Ba2SmSbO6 (Fm-3m): theory against experiment

Density: lab: 6.901 g/cm³ | calculated: HSE06 6.9 g/cm³; r2SCAN 6.86 g/cm³; r2SCAN+rVV10 6.93 g/cm³
Volume: lab: 15.37 Å³/atom (diffraction) | calculated: HSE06 15.46 Å³/atom; r2SCAN 15.55 Å³/atom; r2SCAN+rVV10 15.4 Å³/atom